Calculated properties

| crystal | space group | case | method | remark | result | observed |
|---|---|---|---|---|---|---|
| YMnC | P42/mmc | - | r2SCAN | not the ground state | transverse wave speed cT in a polycrystalline solid 3.693 km s⁻¹; elastic-constant Debye temperature TD 478.1 K | - |
| L21 GaCo2Fe | - | - | HISS | doubtful | atomic volume 12.5 Å³ per atom | volume 11.80 Å³/atom (diffraction) |
| AsIn2AlO6 | R3 | - | AM05 | doubtful: it includes the strain energy of another functional's geometry | formation energy from the elements -1.66 eV atom⁻¹ | - |
| CrCs2Br6 | Fm-3m | +3% uniaxial strain parallel to [110] | r2SCAN | - | density ρ 4.255 g/cm3; average nearest-neighbor distance ⟨dNN⟩ 2.785 angstrom; distance from chromium to the closest atom in its first coordination shell 2.493 angstrom; longest Cr bond length in the first coordination shell 2.506 angstrom; mean transverse normal strain -1.005 % | - |
| sodium tin trichloride (NaSnCl3) | Cm | - | MACE-MPA-0 (machine-learned potential) | - | formation energy from the elements -1.44 eV atom⁻¹ | - |
| In2Al4As3P3 | P3m1 | - | r2SCAN | - | electron band mass 0.35 m_0 | - |
| Sn2Al2AgLiSe8 | Imm2 | +0.5% uniaxial strain parallel to [001] | r2SCAN | - | atomic volume 23.7 Å³ per atom | - |
| MgHg5SeTe5 | P3m1 | - | PET-OMat-S (machine-learned potential) | - | formation energy from the elements -0.31 eV atom⁻¹ | - |
| Ca3NiMnO6 | R-3c | -1.2% biaxial strain in the (11-20) plane | r2SCAN | not the ground state | magnetization M 0.45 μB per atom | - |
| SnMgPSb | I2_12_12_1 | lattice parameters set to MgSnPAs values | LDA | - | hole effective mass (harmonic mean over directions) 0.195 m_0 | - |
| Cd2Sn2SeTe3 | C2/m | lattice parameters set to Sn2Ge2SeTe3 values | PBEsol | - | calculated bandgap 0.00 eV | - |
| Ga4CoMn3 | P4/mmm | biaxially strained by +2% in the (110) plane | PBEsol | - | strain component in the direction normal to (110) -1.966 % | - |